Calculated properties

Compound & Space group & Case & Functional & Remark & Result & experiment \\
\hline
RuSc$_{2}$LiO$_{6}$ & P2$_{1}$/c & substitutional calcium on the scandium site, 1-in-8 replacement & HSEsol & not the ground state; doubtful & computed largest energy gap near the Fermi level 0.968 eV & - \\
HfS3 & P21/m & Y substituting for Hf, 1 in 8 & HISS & - & computed largest energy gap near the Fermi level 1.852 eV; computed occupied-unoccupied gap 0.365 eV; cell spin magnetic moment 1 μ_B; largest local spin magnetic moment μ$_{spin}$ 0.094 μ_B & undoped HfS3 (ZrSe3 type, P21/m): optical gap = 2.8 eV (optical absorption) \\
Ga$_{2}$Cu$_{2}$Se$_{3}$Te & C2 & substitutional mercury on the gallium site, 25% Hg-doped & r2SCAN+D4 & - & computed largest energy gap near the Fermi level 0.412 eV; computed occupied-unoccupied gap 0.000 eV & - \\
AsTe2 & P21 & neutral Te vacancy (site 1 of 4), 36-atom cell & HSE12 & doubtful & computed largest energy gap near the Fermi level 0.607 eV; computed occupied-unoccupied gap 0.607 eV & - \\
ilmenite-type MgGeO3 & R-3 & P substituting for Ge, 1 in 14 & HSE06 hybrid DFT & - & computed largest energy gap near the Fermi level 5.720 eV; computed occupied-unoccupied gap 0.000 eV & undoped MgGeO3 (Pbca): optical gap = 5.68 eV (polycrystal, 295 K, diffuse reflectance) \\
MnBaCO$_{3}$F$_{2}$ & P6$_{3}$/m & - & r2SCAN meta-GGA & - & computed largest energy gap near the Fermi level 3.409 eV; computed occupied-unoccupied gap 3.409 eV & - \\
GaIn$_{7}$P$_{4}$As$_{4}$ & R3m & neutral missing phosphorus atom (site 1 of 4), 48 atoms/cell & HISS & - & computed largest energy gap near the Fermi level 0.371 eV; computed occupied-unoccupied gap 0.000 eV; largest local spin magnetic moment μ$_{spin}$ 0.100 μ_B & - \\
SnCdTl$_{2}$Cl$_{6}$ & R3 & substitutional indium on the tin site, 1-in-4 replacement & r2SCAN+SOC & doubtful: a missing or small moment may come from starting with too little spin, or none & computed largest energy gap near the Fermi level 1.555 eV; computed occupied-unoccupied gap 0.000 eV & - \\
chalcopyrite InAgSe$_{2}$ & - & substitutional arsenic on the selenium site, 1-in-20 replacement & HSE06 hybrid DFT & doubtful & computed largest energy gap near the Fermi level 0.548 eV; computed occupied-unoccupied gap 0.548 eV; cell spin magnetic moment 1 μ_B & undoped InAgSe2 (chalcopyrite, I-42d): band gap = 1.24 eV \\
AlSc$_{3}$O$_{6}$ & R$\bar{3}$ & substitutional bromine on the oxygen site (site 2 of 2), 1-in-24 replacement & DD-r2SCANH & - & computed largest energy gap near the Fermi level 4.678 eV; computed occupied-unoccupied gap 2.172 eV; cell spin magnetic moment 1 μ_B; largest local spin magnetic moment μ$_{spin}$ 0.243 μ_B & - \\
H$_{2}$FePO$_{5}$ & C2/c & substitutional nickel on the iron site, 1-in-4 replacement & DFT-LDA & not the ground state; doubtful & computed largest energy gap near the Fermi level 0.232 eV; computed occupied-unoccupied gap 0.232 eV & - \\
Al$_{2}$ScN$_{3}$ & Cm & - & GW (G0W0 from r2SCAN) & - & computed largest energy gap near the Fermi level 4.908 eV; computed occupied-unoccupied gap 4.908 eV & - \\
Zn$_{2}$Cd$_{2}$KAs$_{3}$ & R$\bar{3}$m & substitutional selenium on the arsenic site (4-fold site), 1-in-12 replacement & HSE06 hybrid DFT & - & computed largest energy gap near the Fermi level 0.472 eV; computed occupied-unoccupied gap 0.000 eV & - \\
AlGa$_{3}$P$_{4}$ & I2$_{1}$2$_{1}$2$_{1}$ & neutral missing phosphorus atom (next to 4 Ga), 32 atoms/cell & HSE06 hybrid DFT & doubtful & computed largest energy gap near the Fermi level 0.520 eV; cell spin magnetic moment 1 μ_B & - \\
Cd2Zn5S7 & Cm & Sb substituting for Cd (site 1 of 2), 1 in 4 & r2SCAN50 & doubtful & computed largest energy gap near the Fermi level 3.763 eV & - \\
Ni$_{2}$SrTeO$_{6}$ & R3 & neutral copper in an interstitial position, 40 atoms/cell & r2SCAN0 & doubtful & computed largest energy gap near the Fermi level 2.227 eV & - \\
AlIn$_{4}$P$_{2}$As$_{3}$ & P1 & neutral missing indium atom (site 2 of 4), 30 atoms/cell & AM05 & doubtful: the moment doesn't fit the electron count, so bands are partly filled on this k-mesh & computed largest energy gap near the Fermi level 0.346 eV; computed occupied-unoccupied gap 0.000 eV & - \\
Pb2AlTaO6 & Fm-3m & neutral O interstitial, 30-atom cell & r2SCAN meta-GGA & - & computed largest energy gap near the Fermi level 3.005 eV; computed occupied-unoccupied gap 3.005 eV & - \\
Ga4Al4N7P & Cm & neutral Al vacancy (site 2 of 4), 32-atom cell & r2SCAN0 & doubtful: a label or description may not fit the structure that was computed & computed largest energy gap near the Fermi level 0.757 eV; cell spin magnetic moment 1 μ_B; largest local spin magnetic moment μ$_{spin}$ 0.541 μ_B & - \\
RbNaCuAs & P21/m & neutral Xe interstitial, 32-atom cell & HSE06 hybrid DFT & - & computed largest energy gap near the Fermi level 1.324 eV; computed occupied-unoccupied gap 1.324 eV & - \\
Al$_{3}$Ga$_{2}$InSb$_{6}$ & Cm & - & DD-PBE0 & - & computed largest energy gap near the Fermi level 0.789 eV; computed occupied-unoccupied gap 0.789 eV & - \\
LaSb$_{5}$O$_{12}$ & R$\bar{3}$m & substitutional lead on the antimony site (6-fold site), 1-in-10 replacement & r2SCAN meta-GGA & - & computed largest energy gap near the Fermi level 3.044 eV; computed occupied-unoccupied gap 0.000 eV & - \\
BaO$_{2}$ & Cmce & - & TASK & - & computed largest energy gap near the Fermi level 4.276 eV; computed occupied-unoccupied gap 4.276 eV & - \\
orthorhombic perovskite ZnGeO$_{3}$ & - & substitutional gallium on the germanium site, 1-in-8 replacement & WC & doubtful: the moment doesn't fit the electron count, so bands are partly filled on this k-mesh & computed largest energy gap near the Fermi level 2.142 eV; computed occupied-unoccupied gap 0.000 eV & - \\